Simulation summary

Compound	Symmetry	System	Theory	Remark	Result	experimental value
fluorite-type niobium dihydride	No. 225	neutral Nb-site vacancy, simulation box of 24 atoms	BLYP	-	density of states within about 0.4 eV of the Fermi energy 0.408 states/eV per atom	-
B2 CoFe (110)	No. 221	6.0-Å-thick slab	r²SCAN	-	density of states within about 0.2 eV of the Fermi energy 0.585 states/eV per atom; electron spin polarization in an energy window around EF -49.72 %; largest single-site spin moment (m_max) 3.107 μ_B	-
AsBrCaMg	No. 25	S on the As site, 1 out of 8	PBE	-	substitution energy E_sub -0.87 eV	-
lutetia	No. 167	-	PBEsol	-	enthalpy of formation -3.57 eV/atom	Lu2O3 (Ia-3): formation enthalpy -1878 kJ/mol (298 K)
InGaAl2S6	Pm	-	r²SCAN+D3(BJ)	doubtful: it includes the strain energy of another functional's geometry	enthalpy of formation -1.01 eV/atom	-
AlNb (11-20)	No. 187	7.3-Å-thick slab	PBE	-	γ_surf 1.83 J/m2	-
CrPtSe4	-	freestanding sheet	r²SCAN	doubtful: it includes the strain energy of another functional's geometry	ΔE_mix vs. isostructural 2D CrSe2 and 2D PtSe2 32.21 meV per atom	-
SnGeTe2	-	sheet	RPBE	-	calculated band gap 0.77 eV	-
AsPSnZn (010)	No. 9	8.2-Å-thick slab	PBE	-	γ_surf 0.59 J/m2	-
AlInN4Y2 (11-20)	No. 156	5.4-Å-thick slab	PBEsol	-	mean distance to the closest neighbouring atom 2.026 angstrom; film thickness (nucleus to nucleus) 3.815 angstrom; shortest interatomic distance d_min 1.805 angstrom	-
ordered NiGe0.25Si0.75	No. 146	Sb on the Ge site, 1 out of 4	PBE	-	density of states within about 0.4 eV of the Fermi energy 0.412 states/eV per atom	-
AsGa2In3Sb4 (11-20)	No. 160	4.5-Å-thick slab	PET-OMat-S (machine-learned potential)	-	γ_surf 0.32 J/m2	-
Mg2Cd2CaZnO6	Cm	-	PBEsol+D3(BJ)	doubtful	harmonic mean of the directional hole effective masses 2.493 m_0	-
hafnium silicate (100)	No. 113	6.7-Å-thick slab	WC	-	electron affinity 4.21 eV	-
ordered In0.5Ga0.5Se	-	freestanding sheet	PBEsol	-	ionization energy 5.37 eV	-
ordered In0.5Al0.5P (100)	No. 31	4.0-Å-thick slab	PBEsol	-	electron affinity 3.78 eV	-
NRuTa (100)	No. 129	4.5-Å-thick slab	r²SCAN	doubtful: it includes the strain energy of another functional's geometry	γ_surf 2.95 J/m2	-
PbSb2Te4	No. 166	freestanding sheet, 1-layer-thick film	LDA (VWN)	-	calculated minimum direct band gap 1.016 eV	-
wurtzite silicon carbide	-	-	PBE0	-	calculated maximum bandgap in the neighbourhood of the Fermi energy 3.933 eV; calculated gap between the highest occupied and lowest unoccupied levels 3.933 eV	band gap 3.3 eV (2H, indirect)
gallium arsenide	-	neutral As-site vacancy, Ga-rich limit, 32-atom supercell	r²SCAN	doubtful	energy of formation 3.01 eV	-
VW2NbS8	Pmm2	neutral S vacancy (site 3 of 4), 24-atom cell, from the pure elements	PBE	doubtful: it includes the strain energy of another functional's geometry	energy of formation 3.21 eV	-
B4FeMg (11-20)	No. 191	4.5-Å-thick slab	PBE	-	mean distance to the closest neighbouring atom 1.909 angstrom; film thickness (nucleus to nucleus) 3.140 angstrom; shortest interatomic distance d_min 1.704 angstrom	-
NbS8W3	No. 25	neutral W-site vacancy (site 2 of 3), supercell size: 24 atoms, reference: pure elements	r²SCAN+D3(BJ)	-	energy of formation 6.59 eV	-
AlGaO3	No. 161	neutral Ga-site vacancy, simulation box of 40 atoms	PBEsol	-	cell spin magnetic moment 2.998 μ_B; largest single-site spin moment (m_max) 0.381 μ_B	-
ordered Hf0.5Zr0.5N	No. 187	C on the N site, 12.5% C substitution	PBE	-	density of states within about 0.4 eV of the Fermi energy 0.251 states/eV per atom	-
Ti3NbCN3	R3m	neutral C vacancy, 32-atom cell	PBEsol	-	density of states within about 0.4 eV of the Fermi energy 0.414 states/eV per atom	-
HfSe4Sn	No. 10	-	LDA	-	density of states within about 0.2 eV of the Fermi energy 0.252 states/eV per atom	-
HfN3Zr2 (001)	No. 139	20.6-Å-thick slab	PBE	-	density of states within about 0.2 eV of the Fermi energy 0.352 states/eV per atom	-
boron nitride	No. 187	freestanding sheet, 1-layer-thick film	rev-vdW-DF2	-	lowest zone-center optical phonon frequency (negative if imaginary) 804.0 cm-1	-
Ru2FeSn	Fm-3m	(110) surface, 6.5 Å film	PBEsol	-	work function Φ 4.66 eV	-
CdPb (11-20)	No. 187	10.2-Å-thick slab	PW91	-	work function Φ 3.53 eV	-
ordered Zr0.5Ti0.5O2 (100)	No. 31	5.9-Å-thick slab	PBE	-	calculated minimum direct band gap 4.002 eV	bulk Zr0.5Ti0.5O2 (alloy, Pbcn): band gap 3.65 eV (diffuse reflectance at room temperature)